{"formula": "Cu3Sn", "sg": "P6_3/mmc, no. 194", "case": "+1.5% equibiaxial strain in (11-20)", "xc": "DFT (r2SCAN)", "ΔE vs. the undeformed cell [meV atom⁻¹]": 2.586, "mean in-plane stress σ∥ (positive = tensile) [GPa]": 2.045}
{"formula": "Ga3AlN3Sb", "sg": "Cm, no. 8", "case": "-2.4% equibiaxial strain in (001)", "xc": "r2SCAN+D4", "cell volume per atom [Å³/atom]": 14}
{"formula": "CaAgSeBr", "sg": "R-3m, no. 166", "xc": "r2SCAN+rVV10", "theoretical band gap [eV]": 2.1}
{"formula": "ZrRh2Pd", "sg": "P4/mmm, no. 123", "xc": "DFT (PBEsol)", "ΘD (elastic) [K]": 426.0}
{"formula": "LuTaN2", "sg": "P63/mmc", "xc": "hybrid DFT (HSE06)", "remark": "without LO-TO splitting", "ω_max(Γ) [cm⁻¹]": 696}
{"formula": "MgYPt2", "sg": "P4/mmm, no. 123", "xc": "DFT (r2SCAN)", "remark": "doubtful", "unscreened plasma frequency along c [eV]": 3.949}
{"formula": "Sb2S2Se", "sg": "R-3m, no. 166", "xc": "DSH", "theoretical lowest direct band-gap energy E_dir [eV]": 1.033, "measured": "Sb2S2Se (alloy, Pnma): band gap 1.42 eV (film, optical transmission)"}
{"formula": "BaZn", "sg": "P4/mmm, no. 123", "xc": "MS2", "ΔHf [eV atom⁻¹]": -0.1}
{"formula": "Sc2SiO5", "sg": "Cmc2_1, no. 36", "xc": "optB86b-vdW", "remark": "doubtful: it includes the strain energy of another functional's geometry", "ΔHf [eV atom⁻¹]": -3.4}
{"formula": "Ga2S3", "sg": "Cmc2_1, no. 36", "xc": "r2SCAN+D3(BJ)", "ΔHf [eV atom⁻¹]": -0.8, "measured": "Ga2S3 (Cc): formation enthalpy -516 kJ/mol, or -1.07 eV/atom (298 K, thermochemical tables)"}
{"formula": "MgCd7Te8", "sg": "P3m1, no. 156", "xc": "DFT (PBEsol)", "lowest zone-centre optic mode frequency (negative when imaginary) [cm⁻¹]": 26.70, "average lattice thermal conductivity at 300 K [W/m·K]": 3.660, "lattice thermal conductivity perpendicular to the c axis at 300 K [W/m·K]": 3.476, "lattice thermal conductivity κL along c at 300 K [W/m·K]": 4.029, "direction-averaged lattice contribution to the thermal conductivity at 300 K with every element isotopically pure [W/m·K]": 3.700}
{"formula": "GaAlB2N4", "sg": "Cm, no. 8", "case": "-1.6% equibiaxial strain in (100)", "xc": "DFT (PBEsol)", "ΔE vs. the undeformed cell [meV atom⁻¹]": 8.528, "mean in-plane stress σ∥ (positive = tensile) [GPa]": -10.11}
{"formula": "LuPt2Al3", "sg": "P6/mmm, no. 191", "xc": "hybrid DFT (HSE06)", "density of states N(E) averaged over approximately EF ± 0.2 eV [states/eV per atom]": 0.352}
{"formula": "IrPdCuAl", "sg": "F-43m, no. 216", "case": "+0.5% [110] uniaxial strain", "xc": "hybrid DFT (HSE06)", "density of states N(E) averaged over approximately EF ± 0.2 eV [states/eV per atom]": 0.271, "mean carrier speed at the Fermi energy [10⁵ m/s]": 7.383, "ΔE vs. the undeformed cell [meV atom⁻¹]": 0.251, "longitudinal stress in uniaxial tension (+) or compression (−) [GPa]": 1.156}
{"formula": "PdNi3Si4", "sg": "Amm2, no. 38", "xc": "DFT (r2SCAN)", "ΔHf [eV atom⁻¹]": -0.4}
{"formula": "Au2CdSiS3Te", "sg": "Cm, no. 8", "xc": "DFT-LDA", "cell volume per atom [Å³/atom]": 22}
{"formula": "NaAgCl6", "sg": "R-3, no. 148", "xc": "DFT (PBEsol)", "cell volume per atom [Å³/atom]": 24}
{"formula": "Nb3RuCN3", "sg": "Pm, no. 6", "xc": "DFT (r2SCAN)", "density of states N(E) averaged over approximately EF ± 0.2 eV [states/eV per atom]": 0.365}
{"formula": "MnRh", "sg": "Pm-3m, no. 221", "case": "+2.4% equibiaxial strain in (110)", "xc": "DFT (PBEsol)", "remark": "without LO-TO splitting", "ω_max(Γ) [cm⁻¹]": 233}
{"formula": "TiRh", "sg": "Cmcm, no. 63", "xc": "hybrid DFT (HSE06)", "ΔHf [eV atom⁻¹]": -0.9, "measured": "TiRh (phase not stated): formation enthalpy -143 kJ/mol (calorimetry at 1400 K, high-temperature mixing calorimetry)"}
{"formula": "Mg2CdO3", "sg": "Cmcm, no. 63", "xc": "DFT (PBEsol)", "remark": "without LO-TO splitting", "ω_max(Γ) [cm⁻¹]": 536}
{"formula": "MgCdHg2Te4", "sg": "P-42m, no. 111", "xc": "DFT (r2SCAN)", "cell volume per atom [Å³/atom]": 35}
{"formula": "RbKAuAs", "sg": "Ama2", "xc": "optB88-vdW", "cell volume per atom [Å³/atom]": 31}
{"formula": "InAl2P2As", "sg": "P3m1, no. 156", "xc": "GFN1-xTB (tight binding)", "G_VRH [GPa]": 25.73, "aggregate Young's modulus Y (VRH) [GPa]": 68.29, "c11 [GPa]": 103.4, "c12 [GPa]": 47.40, "c13 [GPa]": 41.88, "c33 [GPa]": 123.8}